Calculated properties

crystal, symmetry, case, functional, volume [Å^3/atom], expt.
I-AuBr, I41/amd, -, PET-OMat-S+D3(BJ) (machine-learned potential), 28.2, volume = 27.85 Å³/atom (diffraction)
trigonal Ca₂BaF₆, "P3̄m1, trigonal", -, GGA-PBEsol, 15.2, -
AlIn3P2As2, Pm, -, PET-OMAD-S (machine-learned potential), 25.3, -
rhombohedral B₂NP, "R3m, rhombohedral", (0001)-plane biaxial strain: +1%, LDA, 8.7, -
tetragonal SnTiPb₂O₆, "I4/mmm, tetragonal", -, optB88-vdW, 13.4, -
monoclinic Sn₂Cu₂AuAg₃, "Pm, monoclinic", -, PET-MAD-S 1.6 (machine-learned potential), 17.5, -
trigonal Ga₅InAs₅Sb, "P3m1, trigonal", -, GFN1-xTB (tight binding), 25.0, -
Sc3GaN4, R-3m, +2.25% uniaxial strain along [11-20], GGA-PBEsol, 10.9, -
orthorhombic In₂CuAg₅, "Pmm2, orthorhombic", +2% uniaxial deformation along [010], PET-OMAD-S (machine-learned potential), 17.1, -
orthorhombic Sn₂CdPb₃S₆, "Cmmm, orthorhombic", -, r²SCAN, 25.0, -
trigonal AlIn₂Sb₃, "P3m1, trigonal", -, r²SCAN, 33.2, -
monoclinic Zn₂SeTe, "P2, monoclinic", -, GGA-PBEsol, 22.6, -
trigonal ZrCe₂O₆, "P3̄m1, trigonal", (0001)-plane biaxial strain: -0.8%, CHGNet 0.3.0+D3(BJ) (machine-learned potential), 12.6, -
Cu3Au-type Zn₃Ti, -, -, r²SCAN, 14.6, volume = 15.20 Å³/atom (diffraction)
rhombohedral Hg₄Cd₃S₄Se₃, "R3m, rhombohedral", -, SevenNet-l3i5+D3(BJ) (machine-learned potential), 27.2, -
tetragonal TiAl₂PbO₆, "I4̄2m, tetragonal", -, GGA-PBE, 10.4, -